Q: What does r2SCAN+D3(BJ) give for a 2D sheet of Br₃Y in R3̄, No. 148 (4 layers)?
A: The computed bandgap is 4.38 eV.

Q: What does HSE06 give for Al₄Co₅Ta in P4/mmm, No. 123?
A: The computed bandgap is 0.00 eV.

Task: estimate the PBEsol result for Mn₂SiY(112̄0) in R3m, No. 160 (11.5 Å film).
Answer: computed bandgap 0.00 eV

Task: estimate the r2SCAN+rVV10 result for AuCuGa₂La(110) in P4/nmm, No. 129 (4.3 Å film).
Answer: computed bandgap 0.00 eV

Q: What does PBEsol give for InPd₂Th₂(100) in P4/mbm, No. 127 (7.8 Å film)?
A: The computed bandgap is 0.00 eV.

Task: estimate the LDA result for ordered W₀.₅Mo₀.₅S₂ in Cmm2, No. 35.
Answer: computed bandgap 0.89 eV
As measured, W0.5Mo0.5S2 (alloy, P63/mmc) has a band gap of 1.4 eV (photoluminescence at ambient conditions).

Q: What does r2SCAN give for a thin (010)-oriented layer of In₃MgSn₂ (about 14 Å thick (on the ordered crystal's own axes), with Ga for the outermost Sn)?
A: The computed bandgap is 0.00 eV.

Task: estimate the HSE06 result for BaBiCdF(100) in P4/nmm, No. 129 (6.9 Å film).
Answer: computed bandgap 0.61 eV

Task: estimate the HSE06 result for Ge₃O₈Zn₂(100) in C2/m, No. 12 (4.8 Å film).
Answer: computed bandgap 4.65 eV

Q: What does HISS give for CuK₅Sb₂ in R3̄m, No. 166?
A: The computed bandgap is 1.77 eV.

Task: estimate the SCAN+rVV10 result for AlCo₃Y₂ in R3̄m, No. 166.
Answer: computed bandgap 0.00 eV

Q: What does PBEsol give for CoIr₇Rh₈Ti₈ in P2, No. 3?
A: The computed bandgap is 0.00 eV.